Computed values

PbSnSSe (space group P21/m); PET-OMAD-S (machine-learned potential); energy relative to the P2/m order -9.298 meV/atom
NaGdO$_2$ (space group I4$_1$/amd), (001) biaxial strain, ε = +2%; DFT (PBE); volume 14.8 Å³/atom; vs expt.: unstrained NaGdO2 (I41/amd): volume = 14.28 Å³/atom (diffraction)
PtCo$_3$GeSi$_3$ (space group Pm), (001) biaxial strain, ε = -1.2%; vdW-DF-cx; density of states at the Fermi level 0.288 states/eV per atom
B2 MnZn (space group Pm-3m), +1.6% biaxial strain in the (001) plane, other dimensions held; r2SCAN meta-GGA; density of states within about 0.4 eV of the Fermi level 0.394 states/eV per atom; largest spin moment on one atom 3.895 μB; energy relative to the unstrained cell 4.008 meV/atom; mean in-plane stress, positive in tension 2.801 GPa; vs expt.: unstrained Mn0.50Zn0.50 (alloy, β1, CsCl type, Pm-3m): ordered moment = 3.4 μB (for Mn, canted, total Mn moment, neutron diffraction)
B4Si (space group R-3m); DFT-LDA; density 2.669 g/cm³; mean distance to the nearest neighbour 1.825 Å; lattice constant a 6.136 Å; lattice constant c 12.25 Å; mean distance from the Si site to its first shell of neighbours 2.083 Å; vs expt.: density = 2.46 g/cm³ (hexagonal, theoretical density), a = 6.35, c = 12.69 Å (boron-carbide type, 300 K, X-ray diffraction)
FeCo$_3$PdNi$_3$ (space group P$\bar{4}$m2), +2.4% axial strain in the [001] direction; DFT (PBEsol); net moment 1.22 μB/atom
ordered InTe$_{0.5}$Se$_{0.5}$, 2D sheet, biaxial strain ε$_∥$ = +2.25%; DFT (PBE) (remark: doubtful); ionization energy 5.35 eV
Sr$_2$ZrNbO$_6$ (space group P4/mmm), in the unit cell of Sr$_2$ZrVO$_6$; DFT (PBE); mean distance to the nearest neighbour 2.160 Å; mean distance from the Nb site to its 6 nearest neighbours 1.989 Å
ZnAl$_2$CGe (space group P3m1); DFT (PBE); density of states within about 0.2 eV of the Fermi level 0.410 states/eV per atom
BaZrAl6 (space group P4/mmm); DFT (PBEsol); density 4.025 g/cm³; mean distance to the nearest neighbour 2.959 Å; lattice constant a 4.315 Å; lattice constant c 8.649 Å; mean distance from the Al site to its 12 nearest neighbours 3.055 Å
MgHfSi$_2$O$_7$ (space group C2), +2.4% (010) biaxial strain, out-of-plane dimension fixed; DFT (PBE); mean electron mass 0.51 m_e
InGaAl2S6 (space group R3); HSE06@PBE; calculated smallest direct gap 2.385 eV
TaSbO$_5$ (space group I4mm); DFT (PBEsol); volume 18.5 Å³/atom
ScInN2 (space group C2/m), +1% biaxial strain in the (001) plane; DFT (PBE); calculated band gap 1.24 eV
YGe$_2$SbS$_5$, 2D sheet; SCAN (remark: doubtful); electron affinity 4.71 eV
anti-ThCr2Si2-type Er$_2$BiO$_2$; DFT (PBEsol); volume 19.8 Å³/atom